Calculated properties

When orthorhombic Co4Mn3Ge [Cmcm, #63] is calculated with DFT-r2SCAN, the net moment is 1.6 μB/atom.
When UNCl [P4/nmm] (+2% uniaxial strain along [001]) is calculated with DFT-PBEsol, the net moment is 0.7 μB/atom.
We ran DFT-r2SCAN on orthorhombic CoIr3 [Imm2, #44] (spins 120° spiral) and found that its net moment is 0.0 μB/atom.
When orthorhombic Cu2Fe3Ir3 [Cmmm, #65] is calculated with DFT-PBEsol, the net moment is 1.1 μB/atom.
We ran DFT-r2SCAN on rhombohedral NiZnO2 [R3m, #160] (spins parallel) and found that its net moment is 0.5 μB/atom.
When hexagonal PbHgEu [P63mc, #186] is calculated with HISS, the net moment is 2.3 μB/atom.
When L12 GaFe3 (+2% uniaxial strain along [110]) is calculated with SCAN, the net moment is 1.8 μB/atom.
When orthorhombic AuPd6Fe2 [Fmmm, #69] (spins ferromagnetic) is calculated with DFT-PBEsol, the net moment is 0.9 μB/atom.
When hexagonal Co2Nb [P63/mmc, #194] (-1.5% uniaxial strain along [0001]) is calculated with WC, the net moment is 0.3 μB/atom.
We ran DFT-r2SCAN on orthorhombic Ag2Cr [Cmcm, #63] (on the lattice of CrPt2) and found that its net moment is 1.4 μB/atom.
We ran DFT-r2SCAN on monoclinic Au2Ni8Fe [C2/m, #12] and found that its net moment is 0.8 μB/atom.
We ran DFT-r2SCAN on trigonal FeMnCsO6 [P-31c, #163] (remark: not the ground state) and found that its net moment is 0.4 μB/atom.
When rhombohedral TlOsBr6 [R-3m, #166] is calculated with DFT-r2SCAN, the net moment is 0.0 μB/atom.
We ran r2SCAN+rVV10 on cubic perovskite MnKCl3 (-3% biaxial strain in the (111) plane, other dimensions held) and found that its net moment is 0.0 μB/atom.
We ran DFT-HSE06 on Ag4Fe2Sn2Se7S [Pm] (at 2 GPa) and found that its net moment is 0.0 μB/atom.
When Zn2VSe4 [I-4] (+2.4% biaxial strain in the (001) plane, other dimensions held) is calculated with DFT-HSE06, the net moment is 0.1 μB/atom.
We ran DFT-r2SCAN on L21 Co2FeGe (-1% biaxial strain in the (001) plane) and found that its net moment is 1.5 μB/atom. Experimentally, unstrained Co2FeGe (Fm-3m) has a net moment of 1.44 μB/atom.
We ran DFT-PBEsol on tetragonal Pt4FePd3 [P4/mmm, #123] (on the lattice of Mn3FePt4) and found that its net moment is 0.5 μB/atom.
We ran DFT-PBEsol on tetragonal GaCo4Sc5 [P4/mmm, #123] (+1.6% uniaxial strain along [100]) and found that its net moment is 0.0 μB/atom.
When MnPtPdSn [F-43m] (at 4 GPa) is calculated with WC, the net moment is 1.0 μB/atom.
When Ag2CrS2F [P-3m1] (spins up-up-down-down) is calculated with GAM, the net moment is 0.0 μB/atom.
We ran DFT (LDA) on orthorhombic VNbCr2O8 [Pmmm, #47] and found that its net moment is 0.5 μB/atom.
We ran LDA+U on TiAgF6 [P-1] and found that its net moment is 0.1 μB/atom.
When cubic GaFe [Pm-3m, #221] (on the lattice of AgGa) is calculated with rSCAN, the net moment is 1.5 μB/atom.
When monoclinic AlMn3Te6 [Pm, #6] (at 4.5 GPa) is calculated with DFT-HSE06 (remark: doubtful: the run may have ended in a false, metastable or unconverged electronic or spin state), the net moment is 1.0 μB/atom.
When cubic Co3Al [Pm-3m, #221] (-1.5% biaxial strain in the (001) plane) is calculated with DFT (LDA), the net moment is 0.8 μB/atom.
We ran DFT-HSE06 on NiOF3 [C2/m] (-1.6% uniaxial strain along [010]) and found that its net moment is 0.4 μB/atom.
We ran DFT-PBEsol on tetragonal Ni3Mn2CoFe6 [P4mm, #99] (on the lattice of Fe6CoPt2Ni3) (remark: doubtful) and found that its net moment is 1.6 μB/atom.
When PdCrS4 [P2/m] is calculated with DFT-HSE06, the net moment is 0.4 μB/atom.
We ran LMBJ on monoclinic MnTiO4 [P21/c, #14] and found that its net moment is 0.0 μB/atom.
When monoclinic Pt5Mn3 [P2/m, #10] (-1% biaxial strain in the (001) plane) is calculated with HISS, the net moment is 0.0 μB/atom.
We ran DFT-HSE06 on cubic AlRuSr2O6 [Fm-3m, #225] (+1% biaxial strain in the (001) plane) (remark: not the ground state) and found that its net moment is 0.3 μB/atom.